Computed values

## monoclinic ordered GaAs<sub>0.6</sub>Sb<sub>0.4</sub> in Cm, #8, neutral Sb vacancy, supercell of 30 atoms
PBE0 results
remark: doubtful: a hybrid seldom loses a moment, so this one has probably kept a false state from its start
calculated widest gap near the Fermi level: 0.766 eV
calculated gap between filled and empty levels: 0.000 eV
net spin moment of the cell: 0.000 μB
largest spin moment on one atom: 0.000 μB
experiment: GaAs0.6Sb0.4 (alloy, F-43m): band gap 0.95 eV (298 K, E0 transition; flash-evaporated films and bulk samples, optical measurement)

## MgZn6O7 in I-4m2
DD-RSH-CAM results
calculated widest gap near the Fermi level: 4.230 eV
calculated gap between filled and empty levels: 4.230 eV

## monoclinic Rb<sub>2</sub>CN<sub>2</sub> in C2/m, #12, neutral native Rb interstitial, supercell of 35 atoms
HSE06 hybrid DFT results
calculated widest gap near the Fermi level: 2.727 eV
calculated gap between filled and empty levels: 0.856 eV
net spin moment of the cell: 1 μB
largest spin moment on one atom: 0.028 μB

## monoclinic Sn<sub>2</sub>OF<sub>2</sub> in C2/m, #12, neutral O vacancy, supercell of 30 atoms
DFT-LDA results
calculated widest gap near the Fermi level: 1.295 eV
calculated gap between filled and empty levels: 1.295 eV

## monoclinic CaCs<sub>2</sub>Se<sub>2</sub> in C2/c, #15, neutral interstitial O, supercell of 30 atoms
HSE12s results
calculated widest gap near the Fermi level: 3.201 eV
calculated gap between filled and empty levels: 3.201 eV

## tetragonal ZnAg<sub>2</sub>Cl<sub>4</sub> in I-4, #82, Cl-site Se, 12.5% Se doping
r2SCAN+D3(BJ) results
remark: doubtful: the cells may differ in a second way, such as a distortion that only some of them made, so their differences needn't come from the stated change
calculated widest gap near the Fermi level: 1.577 eV
calculated gap between filled and empty levels: 0.522 eV

## trigonal FeMn<sub>2</sub>C<sub>6</sub>N<sub>6</sub> in P-31m, #162, neutral N on the C site, supercell of 30 atoms
HSE06 hybrid DFT results
remark: doubtful: the run may have ended in a false, metastable or unconverged electronic or spin state
calculated widest gap near the Fermi level: 2.321 eV
calculated gap between filled and empty levels: 1.564 eV

## wurtzite CdTe in P6<sub>3</sub>mc, #186, Te-site Si, 1 out of 18
r2SCAN meta-GGA results
calculated widest gap near the Fermi level: 1.023 eV
calculated gap between filled and empty levels: 0.000 eV
experiment: CdTe (P63mc): band gap 1.47 eV (film, UV-Vis absorption)

## trigonal Zn<sub>4</sub>CdMgTe<sub>6</sub> in P3m1, #156, Zn-site Hg (site 4 of 4), 1 out of 12
r2SCANh results
calculated widest gap near the Fermi level: 1.867 eV
calculated gap between filled and empty levels: 1.867 eV

## berndtite (SnS<sub>2</sub>) in P-3m1, #164, Sn-site Ag, 1 out of 9
DD-RSH-CAM results
calculated widest gap near the Fermi level: 0.874 eV
calculated gap between filled and empty levels: 0.000 eV
net spin moment of the cell: 0.991 μB
largest spin moment on one atom: 0.185 μB
experiment: undoped SnS2 (P-3m1): band gap 2.17 eV

## ZrTeS<sub>4</sub>, neutral Te vacancy in a sheet, supercell of 36 atoms
r2SCAN+D3(BJ) results
calculated widest gap near the Fermi level: 1.318 eV
calculated gap between filled and empty levels: 0.000 eV

## Cd5Zn5S8Se2 in Cm, neutral Se vacancy (site 2 of 2), 40-atom cell
DSH results
calculated widest gap near the Fermi level: 2.344 eV
calculated gap between filled and empty levels: 2.344 eV

## rhombohedral ordered Cd<sub>0.5</sub>Hg<sub>0.5</sub>S in R3m, #160, Hg-site Zn, 1 out of 7
HSE06 hybrid DFT results
calculated widest gap near the Fermi level: 1.399 eV
calculated gap between filled and empty levels: 1.399 eV

## trigonal OsPbBaO<sub>6</sub> in P312, #149
r2SCAN meta-GGA results
calculated widest gap near the Fermi level: 0.635 eV
calculated gap between filled and empty levels: 0.635 eV

## orthorhombic Rb<sub>2</sub>GeAs<sub>2</sub> in Ibam, #72, neutral As vacancy, supercell of 30 atoms
GW (G₀W₀@r2SCAN) results
calculated widest gap near the Fermi level: 1.095 eV
calculated gap between filled and empty levels: 1.095 eV

## monoclinic Ba<sub>2</sub>SiS<sub>4</sub> in P2<sub>1</sub>/m, #11, neutral S vacancy (site 1 of 3), supercell of 28 atoms
PBE0 results
calculated widest gap near the Fermi level: 3.561 eV
calculated gap between filled and empty levels: 3.561 eV

## hexagonal Lu<sub>2</sub>O<sub>2</sub>Se in P6<sub>3</sub>/mmc, #194
HSE06 hybrid DFT results
calculated widest gap near the Fermi level: 3.009 eV
calculated gap between filled and empty levels: 3.009 eV

## alpha-GeTe
r2SCANh results
calculated widest gap near the Fermi level: 0.896 eV
calculated gap between filled and empty levels: 0.896 eV
experiment: optical gap 0.8 eV (crystalline, approximate absorption edge, probably Burstein-shifted above the true gap)

## rhombohedral Al<sub>4</sub>C<sub>3</sub>, C-site Ge (5-fold site), 1 out of 27
r2SCAN meta-GGA results
calculated widest gap near the Fermi level: 0.862 eV
calculated gap between filled and empty levels: 0.862 eV
experiment: undoped Al4C3 (R-3m): band gap 2.0 eV (approximate value)

## Pb8Sn2S5Se5 in P-1, In substituting for Sn, 1 in 4
r2SCAN meta-GGA results
remark: doubtful: the moment doesn't fit the electron count, so bands are partly filled on this k-mesh
calculated widest gap near the Fermi level: 0.414 eV
calculated gap between filled and empty levels: 0.000 eV

## monoclinic ordered Si<sub>0.5</sub>Sn<sub>0.5</sub> in Pm, #6, Sn-site As (site 3 of 6), 1 out of 12
HSE06 hybrid DFT results
calculated widest gap near the Fermi level: 0.378 eV
calculated gap between filled and empty levels: 0.000 eV

## monoclinic Sn<sub>2</sub>SrSe<sub>3</sub> in C2/m, #12, Sn-site Bi, 1 out of 10
HSE06 hybrid DFT results
calculated widest gap near the Fermi level: 0.613 eV
calculated gap between filled and empty levels: 0.000 eV

## monoclinic LaCO in C2/m, #12, C-site As, 1 out of 8
DFT (PBEsol) results
calculated widest gap near the Fermi level: 1.286 eV
calculated gap between filled and empty levels: 0.000 eV

## α-V<sub>2</sub>Cu<sub>3</sub>O<sub>8</sub>, vanadium-site Sn, 1 out of 4
GW (G₀W₀@r2SCAN) results
remark: doubtful
calculated widest gap near the Fermi level: 1.208 eV
experiment: undoped V2Cu3O8 (P-1): band gap 2.18 eV (powder, diffuse reflectance)

## ordered Sn<sub>0.8</sub>Ge<sub>0.2</sub>SSe, neutral Se on the S site (site 4 of 5) in a sheet, supercell of 30 atoms
r2SCAN meta-GGA results
calculated widest gap near the Fermi level: 0.969 eV
calculated gap between filled and empty levels: 0.969 eV

## Ta2W2O11 in R-3m, Zr substituting for Ta, 1 in 4
r2SCAN+rVV10 results
calculated widest gap near the Fermi level: 3.120 eV
calculated gap between filled and empty levels: 0.000 eV

## triclinic MoSCl<sub>3</sub> in P-1, #2, S-site P, 1 out of 8
HSE06+D3(BJ) results
remark: doubtful
calculated widest gap near the Fermi level: 1.415 eV

## modified spinel Mg<sub>2</sub>SiO<sub>4</sub>
r2SCAN+rVV10 results
calculated widest gap near the Fermi level: 5.578 eV
calculated gap between filled and empty levels: 5.578 eV
experiment: Mg2SiO4 (forsterite, Pnma): band gap 8.7 eV (300 K, normal-incidence specular reflectance)

## WZ InAs, In-site Li, 1 out of 18
r2SCAN meta-GGA results
calculated widest gap near the Fermi level: 0.331 eV
calculated gap between filled and empty levels: 0.000 eV
experiment: InAs (wurtzite, P63mc): band gap 0.48 eV (nanostructure, 10 K, polarized photocurrent spectroscopy)

## tetragonal ordered Cs<sub>0.5</sub>Rb<sub>0.5</sub>H in P4/mmm, #123
HSE06@PBE results
calculated widest gap near the Fermi level: 3.392 eV
calculated gap between filled and empty levels: 3.392 eV

## Ag2CdSiS4 in Pmn21, Te substituting for S (site 1 of 3), 12.5% Te
B3LYP results
calculated widest gap near the Fermi level: 1.714 eV
calculated gap between filled and empty levels: 1.714 eV
experiment: undoped Ag2CdSiS4 (Pmn21): band gap 2.56 eV (powder, diffuse reflectance)

## triclinic FeCuBr<sub>2</sub>I<sub>2</sub> in P1, #1
B3LYP results
calculated widest gap near the Fermi level: 2.212 eV
calculated gap between filled and empty levels: 2.212 eV
largest spin moment on one atom: 3.822 μB